Computed values

[LDA] Sr₃SiO in Pnma, shear strain of +6.75% between the [010] and [001] directions: calculated band gap = 0.2 eV [measured: Sr3SiO (Pnma): optical gap = 0.84 eV (from a Tauc plot for a direct gap, at room temperature, by diffuse reflectance, on a pressed powder)]
[HSE06] USbS in I4/mmm: calculated band gap = 0.0 eV
[HSE06] CaFeIrGe₂ in C2: calculated band gap = 0.0 eV
[r2SCAN+D3(BJ)] C₁₄H₁₀In₂Cl₄O₄ in P1̄: calculated band gap = 3.5 eV
[HSE06] Rb2Al2BiAsH2 in Pm, -2.4% uniaxial strain along [010]: calculated band gap = 2.0 eV
[OFR2] wurtzite InP in P6₃mc, shear strain of +1.5% between the [0001] and [11̄00] directions: calculated band gap = 0.8 eV [measured: InP (P63mc): band gap = 1.42 eV (nanostructure, 300 K, photoluminescence)]
[LDA] Ti2PbN in R-3m: calculated band gap = 0.0 eV
[rev-vdW-DF2] Nb₂WCo₄Cu in Pmmm: calculated band gap = 0.0 eV
[M06-SX] Pb₂Se₃ in C2/c, using the Pb₂Te₃ cell parameters: calculated band gap = 1.4 eV
[HISS] Sr₂PtCd₃Ga₄ in P4̄m2: calculated band gap = 0.0 eV
[r2SCAN] Ni3In4Sn in P4mm, +2.25% uniaxial strain along [110]: calculated band gap = 0.0 eV
[HSE12s] MgCl2, sheet: calculated band gap = 7.7 eV
[r2SCANh] PbGe₄S₃Te₂ in I4mm: calculated band gap = 0.4 eV
[WC] CaNiSnGe2 in I4mm: calculated band gap = 0.0 eV
[HSE12s] Sc₄FeSeS₂ in P2/m: calculated band gap = 0.0 eV
[BEEF-vdW] TaNbRu3 in Cmmm: calculated band gap = 0.0 eV